Relaxed structures from a DFT study of Bi on Be's site in BeO (P63mc)

They can include metastable forms and reference structures, such as a clean host or a free molecule. Learned potentials proposed many of the starting structures, and made any amorphous part.

A periodic cell (Be51BiO52, charge +3), relaxed in r2SCAN with forces of up to 0.17 eV/Å left:
104
Lattice="6.7271 6.991 0 -2.6908 9.3213 0 4.0363 2.3303 8.741" pbc="T T T"
Be 1.463 4.027 0.035
Be 5.293 6.045 0.035
Be 0.015 6.21 0.003
Be 2.686 6.232 0.006
Be -1.28 8.369 0.032
Be 1.332 8.532 0.002
Be 3.852 8.578 0.033
Be 0.189 10.882 0.035
Be 2.718 10.89 0.008
Be 5.277 11.037 0.033
Be 1.342 13.172 0.008
Be 4.008 13.222 0.008
O -0.001 6.215 1.645
O 1.342 8.544 1.645
O 4.041 8.545 1.643
O -1.348 8.55 1.642
O 5.391 10.88 1.643
O 1.342 3.878 1.651
O 4.026 3.871 1.662
O 2.693 6.216 1.655
O 5.369 6.219 1.652
O -0.004 10.865 1.651
O 2.704 10.876 1.653
O 4.027 13.216 1.652
O 6.725 8.544 1.884
Be 2.694 3.103 2.205
Be 4.01 5.421 2.196
Be 1.343 5.466 2.195
Be 0.019 7.753 2.202
Be 2.666 7.765 2.198
Be 1.375 10.081 2.195
Be 4.035 10.105 2.206
Be 2.694 12.426 2.188
Be 5.38 12.46 2.197
Be 4.034 14.753 2.203
Be 5.268 7.709 2.293
Be -1.24 10.028 2.296
Be 6.722 10.226 2.295
O 1.343 5.442 3.823
O -0.002 7.766 3.833
O 2.689 7.774 3.827
O 1.345 10.093 3.822
O 4.042 10.094 3.83
O 5.383 12.429 3.826
O 4.041 14.763 3.826
O 2.692 3.107 3.864
O 4.035 5.427 3.86
O 5.368 7.762 3.864
O 8.083 7.755 3.867
O 6.723 10.115 3.865
O 2.684 12.43 3.859
Be 4.037 3.88 4.278
Be 2.667 6.235 4.343
Be 2.692 10.846 4.34
Be 4.059 13.215 4.34
Be 1.331 3.912 4.366
Be 5.404 6.212 4.364
Be 1.339 8.542 4.367
Be 4.021 8.549 4.386
Be 6.728 8.548 4.395
Be 0.012 10.85 4.366
Be 5.364 10.888 4.385
Be 6.726 13.21 4.367
Be 5.388 15.514 4.389
O 2.673 6.242 5.99
O 5.408 6.227 5.999
O 4.036 8.538 6.022
O 9.408 8.519 6.001
O 1.333 8.555 6.018
O 6.733 8.553 6.024
O 2.691 10.844 5.989
O 5.368 10.88 6.021
O 8.049 10.893 6
O 4.066 13.208 5.99
O 6.739 13.209 6.018
O 5.377 15.518 6.027
O 4.036 3.884 6.222
Be 2.572 3.042 6.39
Be 4.035 5.573 6.383
Be 2.807 12.358 6.375
Be 8.05 7.733 6.541
Be 2.672 7.806 6.536
Be 5.394 7.794 6.541
Be 1.338 10.088 6.529
Be 4.049 10.074 6.539
Be 6.695 10.102 6.54
Be 5.42 12.427 6.537
Be 8.069 12.445 6.527
Be 4.048 14.751 6.533
Be 6.728 14.757 6.548
O 4.037 5.798 8.118
O 9.105 9.92 8.123
O 3.003 12.243 8.117
O 6.693 5.397 8.216
O 8.028 7.704 8.207
O 2.657 7.836 8.202
O 5.407 7.809 8.201
O 4.061 10.056 8.197
O 6.679 10.1 8.199
O 5.456 12.422 8.205
O 8.12 12.42 8.21
O 6.726 14.758 8.213
O 8.057 17.135 8.213
Bi 4.035 3.883 8.61

A periodic cell (Be51BiO52, charge +1), relaxed in r2SCAN with forces of up to 0.40 eV/Å left:
104
Lattice="6.7271 6.991 0 -2.6908 9.3213 0 4.0363 2.3303 8.741" pbc="T T T"
Bi 0.015 1.553 0.025
Be 0.012 6.207 -0.001
Be 2.688 6.229 0.001
Be 1.334 8.534 -0.001
Be 2.739 10.883 0.009
Be 1.327 13.161 0.009
Be 4.006 13.243 0.009
O -0.002 6.213 1.65
O 1.341 8.545 1.649
O 4.05 8.539 1.646
O -1.348 8.564 1.644
O 5.4 10.876 1.648
O 1.329 3.873 1.651
O 4.023 3.869 1.661
O 2.694 6.216 1.656
O 5.368 6.23 1.653
O -0.014 10.859 1.652
O 2.708 10.875 1.658
O 4.025 13.22 1.657
O 6.722 8.545 2.146
Be 2.684 3.098 2.199
Be 4.02 5.423 2.198
Be 1.343 5.45 2.188
Be 0.007 7.761 2.192
Be 2.68 7.768 2.19
Be 1.361 10.088 2.187
Be 4.048 10.097 2.194
Be 2.688 12.429 2.195
Be 5.379 12.446 2.191
Be 4.032 14.77 2.189
Be 5.316 7.737 2.341
Be -1.291 10.059 2.343
Be 6.722 10.169 2.342
O 1.346 5.446 3.82
O -0.001 7.76 3.833
O 2.681 7.779 3.827
O 1.351 10.093 3.819
O 4.048 10.093 3.832
O 2.685 12.43 3.849
O 5.38 12.435 3.827
O 4.039 14.77 3.823
O 2.686 3.102 3.856
O 4.031 5.422 3.852
O 5.327 7.742 3.93
O 8.116 7.731 3.93
O 6.72 10.158 3.93
Be 2.675 6.232 4.346
Be 2.695 10.854 4.342
Be 4.05 13.218 4.342
Be 1.341 3.916 4.386
Be 4.032 3.877 4.373
Be 5.388 6.201 4.385
Be 1.336 8.544 4.366
Be 4.012 8.545 4.405
Be 6.726 8.548 4.379
Be 0.02 10.855 4.386
Be 5.363 10.897 4.405
Be 6.729 13.206 4.366
Be 5.391 15.51 4.406
O 2.666 6.246 5.976
O 5.416 6.22 6.001
O 4.028 8.539 6.038
O 9.418 8.514 6.002
O 1.331 8.553 6.016
O 6.735 8.555 6.033
O 2.691 10.834 5.973
O 5.359 10.887 6.038
O 8.051 10.904 6.003
O 4.073 13.215 5.973
O 6.739 13.21 6.016
O 5.379 15.509 6.039
O 4.036 3.882 6.114
Be 2.802 12.362 6.441
Be 4.033 5.561 6.455
Be 8.057 7.738 6.55
Be 5.395 7.785 6.549
Be 9.315 10.04 6.465
Be 1.341 10.096 6.537
Be 6.703 10.106 6.549
Be 8.078 12.443 6.537
Be 4.04 14.744 6.544
Be 2.669 7.797 6.551
Be 4.039 10.079 6.557
Be 5.413 12.434 6.551
Be 6.728 14.756 6.559
O 3.077 12.203 8.037
O 4.029 5.872 8.052
O 9.047 9.884 8.062
O 6.693 5.392 8.214
O 8.019 7.68 8.212
O 5.419 7.824 8.208
O 2.638 7.857 8.209
O 4.067 10.033 8.208
O 6.659 10.102 8.206
O 5.488 12.429 8.211
O 8.122 12.427 8.208
O 6.728 14.759 8.217
O 8.056 17.136 8.209
Be 5.434 6.337 8.733
Be 9.313 8.436 8.737
Be 2.773 10.763 8.731
Be 7.938 10.864 8.733
Be 4.184 13.166 8.735
Be 9.372 13.35 8.736

A periodic cell (Be51BiO52, charge -1), relaxed in r2SCAN with forces of up to 0.45 eV/Å left:
104
Lattice="6.7271 6.991 0 -2.6908 9.3213 0 4.0363 2.3303 8.741" pbc="T T T"
Be 0.013 6.182 0.003
Be 2.718 10.896 0.002
Be 4.028 13.225 0.002
Bi -0.159 1.651 0.155
O 5.364 6.246 1.649
O -1.343 8.554 1.645
O 1.318 3.87 1.652
O 4.017 3.871 1.659
O -0.002 6.207 1.663
O 2.691 6.217 1.665
O 1.33 8.543 1.654
O 3.987 8.54 1.72
O -0.006 10.858 1.659
O 2.703 10.887 1.664
O 5.371 10.925 1.716
O 4.016 13.233 1.658
Be 2.674 3.085 2.185
Be 1.34 5.443 2.183
Be 4.021 5.428 2.187
Be -0.005 7.766 2.176
Be 2.66 7.774 2.201
Be 1.351 10.093 2.169
Be 4.038 10.104 2.21
Be 2.683 12.434 2.19
Be 5.367 12.458 2.199
Be 4.034 14.789 2.167
O 6.703 8.561 2.308
Be -1.316 10.073 2.294
Be 5.282 7.762 2.37
Be 6.692 10.19 2.377
O 2.681 3.097 3.845
O 1.345 5.449 3.822
O 4.03 5.419 3.841
O -0.001 7.756 3.83
O 2.664 7.772 3.847
O 1.357 10.082 3.805
O 2.683 12.43 3.838
O 5.372 12.451 3.838
O 4.036 14.78 3.806
O 8.139 7.714 3.926
O 4.047 10.095 3.855
O 5.289 7.732 3.961
O 6.717 10.203 3.968
Be 6.73 8.551 4.328
Be 2.689 10.849 4.343
Be 4.044 13.231 4.34
Be 1.348 3.922 4.401
Be 4.029 3.873 4.382
Be 2.676 6.227 4.354
Be 5.386 6.2 4.382
Be 1.332 8.538 4.372
Be 3.996 8.545 4.431
Be 0.025 10.839 4.37
Be 5.356 10.913 4.432
Be 6.72 13.21 4.369
Be 5.395 15.514 4.396
O 2.679 10.811 5.941
O 4.074 13.235 5.938
O 2.673 6.234 5.97
O 5.441 6.222 5.976
O 1.336 8.531 6.018
O 6.746 8.562 6.025
O 8.067 10.91 6.003
O 6.724 13.212 6.002
O 5.388 15.509 6.029
O 6.744 17.811 5.967
O 4.039 3.883 6.068
O 4.028 8.535 6.058
O 5.356 10.891 6.059
Be 2.627 3.034 6.465
Be 4.062 5.536 6.46
Be 8.068 7.743 6.544
Be 1.351 10.085 6.532
Be 2.793 12.361 6.474
Be 8.065 12.451 6.539
Be 4.045 14.74 6.54
Be 2.68 7.771 6.582
Be 5.408 7.786 6.556
Be 4.026 10.095 6.594
Be 6.726 10.115 6.575
Be 5.38 12.439 6.581
Be 6.727 14.751 6.562
O 3.186 12.123 7.912
O 4.116 5.928 7.979
O 9.053 9.765 7.976
O 6.721 5.398 8.196
O 8.022 7.659 8.211
O 2.643 7.818 8.226
O 5.457 7.84 8.215
O 4.081 9.992 8.229
O 6.696 10.127 8.221
O 5.491 12.445 8.225
O 8.039 12.492 8.156
O 6.724 14.77 8.214
O 8.072 17.091 8.19
Be 5.454 6.318 8.696
Be 9.349 8.423 8.698
Be 6.751 8.585 8.738
Be 2.768 10.841 8.689
Be 5.383 10.871 8.733
Be 8.092 10.909 8.74
Be 4.08 13.132 8.693
Be 9.404 13.213 8.74
Be 5.36 15.483 8.739

A periodic cell (Be51BiO52, charge -3), relaxed in r2SCAN with forces of up to 0.32 eV/Å left:
104
Lattice="6.7271 6.991 0 -2.6908 9.3213 0 4.0363 2.3303 8.741" pbc="T T T"
Bi 0.004 1.551 0.313
O 1.364 3.915 1.712
O 4.026 3.85 1.662
O 0.006 6.194 1.664
O 2.7 6.223 1.669
O 5.338 6.175 1.716
O -1.314 8.498 1.709
O 1.332 8.532 1.665
O 3.989 8.539 1.706
O 0.05 10.852 1.718
O 2.72 10.872 1.666
O 5.372 10.92 1.712
O 4.017 13.218 1.663
Be 2.683 3.086 2.196
Be 1.357 5.446 2.176
Be 4.017 5.404 2.188
Be 0.007 7.738 2.189
Be 2.674 7.772 2.187
Be 1.374 10.08 2.175
Be 4.06 10.09 2.196
Be 2.688 12.422 2.18
Be 5.373 12.446 2.185
Be 4.032 14.771 2.18
Be 5.308 7.732 2.305
Be -1.277 10.043 2.308
Be 6.723 10.173 2.31
O 6.732 8.538 2.457
O 4.015 5.398 3.845
O 1.338 5.465 3.813
O 2.67 7.77 3.839
O 1.383 10.063 3.812
O 4.059 10.084 3.848
O 2.688 12.419 3.83
O 5.373 12.451 3.833
O 4.046 14.773 3.816
O 2.684 3.088 3.854
O 0.016 7.737 3.851
O 8.189 7.678 3.947
O 5.255 7.706 3.951
O 6.708 10.236 3.955
Be 6.728 8.547 4.236
Be 2.665 6.224 4.338
Be 2.705 10.832 4.335
Be 4.05 13.23 4.331
Be 1.334 3.933 4.376
Be 4.024 3.864 4.385
Be 5.381 6.192 4.372
Be 1.346 8.522 4.382
Be 4.003 8.53 4.436
Be 0.046 10.826 4.373
Be 5.362 10.911 4.434
Be 6.722 13.2 4.382
Be 5.413 15.502 4.416
O 2.634 6.235 5.923
O 5.459 6.21 5.948
O 2.678 10.793 5.919
O 4.083 13.243 5.914
O 6.767 17.804 5.95
O 4.041 3.874 6.039
O 1.342 8.514 6.017
O 6.741 8.554 6.014
O 8.038 10.936 5.952
O 6.708 13.204 6.018
O 5.405 15.517 6.038
O 4.027 8.532 6.065
O 5.349 10.886 6.063
Be 2.606 3.054 6.442
Be 4.042 5.534 6.435
Be 2.78 12.365 6.419
Be 1.349 10.071 6.53
Be 8.065 12.44 6.531
Be 4.055 14.75 6.534
Be 2.698 7.742 6.61
Be 5.405 7.757 6.587
Be 8.081 7.781 6.579
Be 4.017 10.098 6.62
Be 6.735 10.095 6.587
Be 5.354 12.429 6.611
Be 6.729 14.746 6.573
O 4.033 6.023 7.842
O 8.902 9.801 7.848
O 3.206 12.117 7.825
O 6.756 5.419 8.163
O 8.051 7.669 8.231
O 2.619 7.826 8.242
O 5.459 7.814 8.236
O 4.044 10 8.248
O 6.641 10.128 8.234
O 5.475 12.449 8.245
O 8.066 12.452 8.161
O 6.73 14.751 8.216
O 8.056 17.059 8.16
Be 5.351 6.149 8.7
Be 4.046 8.502 8.733
Be 6.754 8.563 8.728
Be 9.445 8.607 8.713
Be 2.653 10.928 8.709
Be 5.346 10.874 8.734
Be 8.127 10.87 8.703
Be 9.463 13.136 8.719
Be 3.945 13.189 8.716
Be 6.761 13.202 8.739
Be 5.366 15.503 8.73
Be 8.056 15.555 8.738

A periodic cell (Be51BiO52, charge -2, atomic moments summing to 0.8 μB), relaxed in r2SCAN with forces of up to 0.12 eV/Å left:
104
Lattice="6.7271 6.991 0 -2.6908 9.3213 0 4.0363 2.3303 8.741" pbc="T T T"
Be 2.744 10.879 0.002
Bi -0.077 1.526 0.279
O 1.338 3.886 1.666
O 4.018 3.853 1.658
O 0.003 6.194 1.658
O 2.694 6.214 1.661
O 5.339 6.19 1.69
O -1.318 8.502 1.7
O 1.332 8.533 1.656
O 3.99 8.534 1.699
O 0.011 10.846 1.669
O 2.711 10.873 1.664
O 5.365 10.92 1.716
O 4.014 13.22 1.66
Be 2.671 3.08 2.181
Be 1.346 5.436 2.172
Be 4.015 5.406 2.191
Be 0.005 7.737 2.189
Be 2.666 7.767 2.193
Be 1.36 10.081 2.17
Be 4.05 10.092 2.201
Be 2.685 12.423 2.182
Be 5.368 12.448 2.188
Be 4.031 14.771 2.177
Be 5.287 7.728 2.345
Be -1.291 10.031 2.316
Be 6.7 10.175 2.328
O 6.727 8.54 2.434
O 2.68 3.087 3.842
O 4.019 5.4 3.844
O 1.345 5.45 3.811
O 0.014 7.737 3.847
O 2.666 7.769 3.839
O 1.371 10.073 3.808
O 2.686 12.421 3.831
O 5.372 12.45 3.833
O 4.041 14.772 3.812
O 8.181 7.683 3.948
O 4.05 10.086 3.851
O 5.259 7.71 3.957
O 6.71 10.227 3.957
Be 2.671 6.221 4.343
Be 6.73 8.546 4.251
Be 2.698 10.842 4.341
Be 4.049 13.229 4.331
Be 1.34 3.923 4.383
Be 4.026 3.862 4.382
Be 5.382 6.187 4.376
Be 1.34 8.527 4.378
Be 3.994 8.536 4.435
Be 0.04 10.834 4.378
Be 5.357 10.911 4.426
Be 6.726 13.196 4.375
Be 5.408 15.496 4.412
O 2.653 6.232 5.941
O 2.68 10.81 5.938
O 4.087 13.24 5.922
O 4.041 3.875 6.046
O 5.455 6.214 5.955
O 1.342 8.523 6.018
O 6.743 8.556 6.011
O 8.052 10.918 5.974
O 6.725 13.202 6.013
O 5.401 15.51 6.04
O 6.755 17.815 5.968
O 4.025 8.535 6.062
O 5.35 10.886 6.058
Be 2.788 12.377 6.439
Be 2.62 3.055 6.456
Be 4.055 5.531 6.452
Be 1.351 10.078 6.537
Be 8.076 12.438 6.537
Be 4.049 14.745 6.535
Be 2.69 7.749 6.6
Be 5.405 7.77 6.562
Be 8.073 7.76 6.553
Be 4.016 10.097 6.609
Be 6.723 10.1 6.564
Be 5.376 12.432 6.584
Be 6.734 14.745 6.569
O 4.085 5.981 7.891
O 8.973 9.823 7.923
O 3.206 12.167 7.87
O 6.738 5.409 8.184
O 8.042 7.67 8.219
O 2.634 7.813 8.235
O 5.458 7.836 8.222
O 4.042 10.017 8.24
O 6.658 10.124 8.22
O 5.499 12.446 8.231
O 8.075 12.449 8.168
O 6.732 14.753 8.216
O 8.057 17.067 8.174
Be 5.399 6.265 8.68
Be 4.036 8.517 8.734
Be 9.386 8.509 8.703
Be 6.752 8.572 8.732
Be 2.674 10.93 8.719
Be 5.352 10.867 8.733
Be 8.063 10.877 8.709
Be 9.473 13.139 8.736
Be 4.084 13.161 8.689
Be 5.368 15.492 8.735
Be 8.066 15.549 8.74

A periodic cell (Be51BiO52, atomic moments summing to 0.8 μB), relaxed in r2SCAN with forces of up to 0.28 eV/Å left:
104
Lattice="6.7271 6.991 0 -2.6908 9.3213 0 4.0363 2.3303 8.741" pbc="T T T"
Be 2.73 10.885 0.003
Be 1.325 13.151 0.003
Be 4.016 13.235 0.004
Bi -0.095 1.613 0.119
O 1.337 8.545 1.649
O -1.344 8.559 1.645
O 1.325 3.871 1.652
O 4.023 3.866 1.659
O -0.001 6.212 1.653
O 2.695 6.216 1.659
O 5.368 6.235 1.652
O 4.025 8.535 1.673
O -0.01 10.857 1.655
O 2.708 10.879 1.658
O 5.393 10.899 1.673
O 4.022 13.224 1.656
Be 2.681 3.09 2.192
Be 1.342 5.447 2.184
Be 4.022 5.422 2.192
Be 0.001 7.765 2.184
Be 2.672 7.771 2.193
O 6.716 8.551 2.249
Be 1.357 10.092 2.178
Be 4.047 10.1 2.195
Be 2.687 12.429 2.193
Be 5.375 12.452 2.192
Be 4.037 14.777 2.179
Be -1.298 10.062 2.326
Be 5.301 7.742 2.362
Be 6.711 10.18 2.366
O 1.347 5.447 3.819
O 4.03 5.42 3.846
O 0.001 7.757 3.832
O 2.677 7.775 3.834
O 1.357 10.087 3.813
O 4.05 10.092 3.839
O 2.685 12.429 3.844
O 5.377 12.441 3.83
O 4.038 14.774 3.816
O 2.682 3.1 3.852
O 5.307 7.735 3.949
O 8.131 7.721 3.933
O 6.719 10.182 3.953
Be 2.694 10.852 4.344
Be 4.047 13.223 4.342
Be 1.346 3.92 4.397
Be 4.03 3.875 4.381
Be 2.677 6.229 4.351
Be 5.387 6.198 4.386
Be 1.337 8.54 4.367
Be 4.005 8.546 4.418
Be 6.729 8.548 4.357
Be 0.025 10.847 4.379
Be 5.359 10.905 4.418
Be 6.726 13.207 4.367
Be 5.394 15.509 4.402
O 2.671 6.242 5.974
O 5.43 6.222 5.988
O 1.333 8.543 6.016
O 4.028 8.54 6.048
O 6.74 8.558 6.03
O 2.685 10.826 5.958
O 5.357 10.888 6.048
O 8.059 10.906 6.005
O 4.073 13.223 5.956
O 6.733 13.209 6.01
O 5.385 15.508 6.034
O 6.736 17.822 5.984
O 4.032 3.885 6.091
Be 2.608 3.039 6.467
Be 4.051 5.548 6.46
Be 8.063 7.739 6.547
Be 1.346 10.092 6.536
Be 2.79 12.367 6.469
Be 8.075 12.446 6.538
Be 4.043 14.74 6.543
Be 2.675 7.787 6.561
Be 5.401 7.785 6.553
Be 4.031 10.089 6.572
Be 6.712 10.109 6.558
Be 5.396 12.437 6.562
Be 6.729 14.753 6.56
O 4.082 5.915 8.01
O 9.037 9.811 8.017
O 3.106 12.183 7.977
O 6.708 5.397 8.205
O 8.018 7.662 8.211
O 2.641 7.841 8.214
O 5.438 7.839 8.211
O 4.068 10.022 8.216
O 6.671 10.115 8.212
O 5.484 12.437 8.215
O 8.088 12.451 8.185
O 6.728 14.76 8.215
O 8.061 17.111 8.201
Be 5.447 6.332 8.713
Be 9.328 8.423 8.716
Be 4.049 8.533 8.74
Be 6.739 8.57 8.739
Be 2.765 10.817 8.706
Be 5.37 10.871 8.734
Be 7.993 10.868 8.725
Be 4.125 13.148 8.71
Be 9.395 13.303 8.728

A periodic cell (Be51BiO52, charge +2, atomic moments summing to 0.9 μB), relaxed in r2SCAN with forces of up to 0.39 eV/Å left:
104
Lattice="6.7271 6.991 0 -2.6908 9.3213 0 4.0363 2.3303 8.741" pbc="T T T"
Be 1.428 4.014 0.007
Be 5.287 6.079 0.009
Be 2.687 6.231 0
Be -1.274 8.404 0.006
Be 3.882 8.556 0.006
Be 0.166 10.858 0.008
Be 2.729 10.886 0.004
Be 5.308 11.026 0.007
Be 1.335 13.166 0.005
Be 4.008 13.232 0.004
O 1.333 3.874 1.645
O -0.002 6.214 1.644
O 5.369 6.226 1.647
O 1.342 8.544 1.643
O 4.048 8.541 1.64
O -1.349 8.56 1.639
O -0.012 10.862 1.646
O 5.397 10.876 1.641
O 4.024 3.871 1.657
O 2.693 6.215 1.651
O 2.705 10.875 1.65
O 4.026 13.218 1.65
O 6.723 8.545 2.035
Be 2.69 3.101 2.199
Be 4.015 5.421 2.195
Be 1.344 5.458 2.187
Be 0.013 7.757 2.193
Be 2.673 7.766 2.19
Be 1.367 10.085 2.186
Be 4.041 10.101 2.195
Be 2.689 12.427 2.189
Be 5.379 12.453 2.189
Be 4.032 14.761 2.191
Be 5.289 7.721 2.32
Be -1.262 10.042 2.322
Be 6.722 10.201 2.321
O 1.344 5.444 3.817
O -0.002 7.763 3.829
O 2.685 7.777 3.823
O 1.348 10.093 3.816
O 4.045 10.093 3.827
O 2.685 12.43 3.847
O 5.381 12.432 3.822
O 4.04 14.767 3.82
O 2.689 3.104 3.853
O 4.034 5.425 3.85
O 8.097 7.744 3.9
O 5.35 7.753 3.899
O 6.722 10.134 3.9
Be 4.035 3.878 4.342
Be 2.673 6.232 4.34
Be 2.693 10.852 4.337
Be 4.052 13.215 4.337
Be 1.339 3.913 4.374
Be 5.395 6.205 4.372
Be 1.337 8.543 4.362
Be 4.016 8.548 4.393
Be 6.727 8.548 4.4
Be 0.018 10.855 4.374
Be 5.362 10.893 4.392
Be 6.728 13.207 4.362
Be 5.389 15.511 4.396
O 2.67 6.244 5.979
O 5.41 6.224 5.997
O 4.031 8.538 6.026
O 9.414 8.518 5.998
O 1.332 8.553 6.013
O 6.735 8.554 6.031
O 2.692 10.84 5.977
O 5.363 10.884 6.026
O 8.051 10.897 5.998
O 4.069 13.211 5.977
O 6.739 13.21 6.012
O 5.379 15.514 6.031
O 4.036 3.884 6.13
Be 2.59 3.051 6.424
Be 4.033 5.556 6.413
Be 2.795 12.366 6.402
Be 8.056 7.736 6.545
Be 2.67 7.8 6.539
Be 5.393 7.788 6.543
Be 1.341 10.093 6.528
Be 4.043 10.077 6.543
Be 6.7 10.106 6.543
Be 5.415 12.431 6.539
Be 8.074 12.444 6.529
Be 4.043 14.747 6.535
Be 6.729 14.756 6.551
O 4.033 5.829 8.073
O 9.084 9.907 8.083
O 3.034 12.226 8.065
O 6.693 5.396 8.211
O 8.024 7.694 8.207
O 2.649 7.846 8.201
O 5.412 7.816 8.201
O 4.063 10.047 8.197
O 6.671 10.102 8.2
O 5.471 12.425 8.203
O 8.12 12.424 8.205
O 6.727 14.759 8.212
O 8.057 17.134 8.207
Bi 4.042 3.875 8.712
Be 4.049 8.541 8.739
Be 5.37 10.864 8.738

A periodic cell (Be51BiO52, charge -5), relaxed in r2SCAN with forces of up to 0.26 eV/Å left:
104
Lattice="6.7271 6.991 0 -2.6908 9.3213 0 4.0363 2.3303 8.741" pbc="T T T"
Bi 0.031 1.524 0
Be 2.77 10.889 0.007
Be 4.001 13.24 0.003
O 1.375 3.923 1.667
O 4.031 3.851 1.657
O 0.009 6.177 1.675
O 2.708 6.243 1.66
O 5.353 6.174 1.678
O -1.321 8.472 1.688
O 1.317 8.544 1.672
O 3.982 8.563 1.677
O 0.07 10.864 1.688
O 2.737 10.878 1.672
O 5.367 10.916 1.692
O 4.018 13.22 1.669
Be 5.386 7.786 2.141
Be -1.366 10.099 2.09
Be 2.672 3.082 2.167
Be 1.364 5.443 2.168
Be 4.029 5.43 2.157
Be -0.002 7.74 2.184
Be 2.678 7.788 2.178
Be 1.369 10.091 2.174
Be 4.067 10.095 2.203
Be 6.728 10.109 2.19
Be 2.696 12.422 2.172
Be 5.375 12.437 2.188
Be 4.031 14.775 2.179
O 6.727 8.561 2.511
O 2.66 3.087 3.792
O 4.01 5.429 3.781
O 1.352 5.473 3.808
O 0.013 7.735 3.843
O 2.659 7.787 3.83
O 1.383 10.081 3.811
O 2.702 12.418 3.79
O 5.362 12.462 3.837
O 4.036 14.773 3.812
O 5.237 7.704 3.938
O 4.051 10.096 3.854
O 6.709 10.274 3.945
O 5.515 16.996 3.932
Be 6.734 8.545 4.124
Be 4.012 3.876 4.27
Be 2.68 6.233 4.335
Be 1.336 3.926 4.375
Be 5.366 6.21 4.364
Be 1.338 8.537 4.38
Be 4.014 8.533 4.431
Be 0.022 10.844 4.369
Be 2.698 10.86 4.357
Be 5.372 10.913 4.436
Be 4.029 13.233 4.354
Be 6.721 13.2 4.384
Be 5.407 15.526 4.401
O 4.017 3.916 5.8
O 2.64 6.239 5.922
O 2.656 10.82 5.938
O 4.055 13.255 5.935
O 5.45 6.21 5.951
O 1.338 8.524 6.01
O 6.746 8.567 6.029
O 8.054 10.946 5.959
O 6.713 13.21 6.013
O 5.406 15.519 6.032
O 6.773 17.833 5.96
O 4.022 8.54 6.063
O 5.342 10.895 6.063
Be 2.684 3.106 6.549
Be 4.05 5.472 6.507
Be 1.342 10.092 6.537
Be 8.075 12.441 6.529
Be 4.047 14.755 6.533
Be 2.71 7.735 6.627
Be 5.415 7.766 6.585
Be 8.084 7.809 6.587
Be 6.748 10.102 6.596
Be 2.67 12.431 6.574
Be 5.316 12.429 6.648
Be 6.728 14.751 6.568
Be 3.999 10.13 6.65
O 3.457 11.979 7.845
O 4.038 6.219 7.856
O 8.697 9.708 7.874
O 6.765 5.42 8.164
O 8.051 7.607 8.239
O 5.525 7.848 8.238
O 6.566 10.174 8.24
O 8.086 12.458 8.164
O 6.738 14.753 8.217
O 8.047 17.05 8.166
O 2.57 7.852 8.252
O 4.043 9.902 8.266
O 5.562 12.49 8.258
Be 5.371 6.197 8.683
Be 4.055 8.438 8.729
Be 6.795 8.603 8.71
Be 9.428 8.599 8.705
Be 2.676 10.905 8.71
Be 5.286 10.906 8.723
Be 8.069 10.868 8.698
Be 9.472 13.145 8.718
Be 3.952 13.185 8.725
Be 5.371 15.474 8.729

A periodic cell (Be51BiO52, charge -4, atomic moments summing to 0.8 μB), relaxed in r2SCAN with forces of up to 0.36 eV/Å left:
104
Lattice="6.7271 6.991 0 -2.6908 9.3213 0 4.0363 2.3303 8.741" pbc="T T T"
Be 2.738 10.874 0.007
Be 4.009 13.233 0.005
Bi 0.018 1.533 0.174
O 4.026 3.844 1.666
O 1.377 3.922 1.702
O 0.006 6.188 1.674
O 2.701 6.228 1.671
O 5.338 6.164 1.705
O -1.319 8.485 1.702
O 1.325 8.533 1.675
O 3.978 8.548 1.701
O 0.059 10.852 1.708
O 2.727 10.873 1.674
O 5.362 10.925 1.709
O 4.013 13.223 1.671
Be 2.678 3.078 2.19
Be 1.358 5.444 2.179
Be 4.019 5.408 2.182
Be 0 7.738 2.191
Be 2.675 7.774 2.191
Be 5.345 7.754 2.239
Be -1.317 10.064 2.243
Be 1.372 10.081 2.176
Be 4.064 10.088 2.203
Be 6.724 10.13 2.247
Be 2.69 12.421 2.181
Be 5.372 12.443 2.188
Be 4.029 14.777 2.184
O 6.728 8.541 2.522
O 2.677 3.085 3.837
O 4.014 5.401 3.829
O 1.344 5.467 3.818
O 2.662 7.772 3.843
O 1.389 10.067 3.813
O 2.697 12.414 3.819
O 5.368 12.455 3.837
O 4.044 14.771 3.818
O 0.016 7.731 3.853
O 5.235 7.694 3.949
O 4.058 10.085 3.856
O 5.523 16.987 3.941
O 6.708 10.261 3.951
Be 6.729 8.545 4.174
Be 2.672 6.222 4.342
Be 2.706 10.836 4.346
Be 4.046 13.231 4.34
Be 1.332 3.929 4.377
Be 4.022 3.861 4.35
Be 5.375 6.196 4.373
Be 1.342 8.524 4.386
Be 4.005 8.524 4.438
Be 0.043 10.828 4.372
Be 5.369 10.91 4.437
Be 6.721 13.196 4.387
Be 5.414 15.509 4.414
O 2.639 6.23 5.928
O 2.673 10.798 5.928
O 4.076 13.243 5.922
O 4.045 3.875 5.952
O 5.455 6.204 5.953
O 1.341 8.517 6.021
O 6.743 8.557 6.022
O 8.05 10.939 5.957
O 6.713 13.203 6.023
O 5.405 15.515 6.04
O 6.771 17.812 5.952
O 4.027 8.534 6.071
O 5.347 10.886 6.068
Be 2.629 3.066 6.484
Be 4.046 5.512 6.476
Be 1.345 10.078 6.536
Be 2.759 12.378 6.459
Be 8.072 12.437 6.537
Be 4.052 14.749 6.536
Be 2.707 7.735 6.627
Be 5.41 7.758 6.595
Be 8.079 7.793 6.59
Be 4.014 10.106 6.638
Be 6.744 10.092 6.598
Be 5.344 12.424 6.63
Be 6.728 14.746 6.574
O 4.033 6.139 7.847
O 3.304 12.063 7.828
O 8.801 9.743 7.851
O 6.757 5.416 8.164
O 8.044 7.633 8.24
O 5.484 7.835 8.244
O 6.606 10.143 8.243
O 8.071 12.457 8.168
O 6.73 14.749 8.219
O 8.049 17.059 8.165
O 2.595 7.849 8.252
O 4.048 9.966 8.26
O 5.507 12.458 8.255
Be 5.352 6.163 8.704
Be 4.048 8.483 8.738
Be 6.77 8.576 8.727
Be 9.439 8.608 8.718
Be 2.659 10.925 8.712
Be 5.327 10.882 8.74
Be 8.115 10.864 8.708
Be 9.469 13.136 8.729
Be 3.939 13.188 8.724
Be 5.364 15.486 8.736
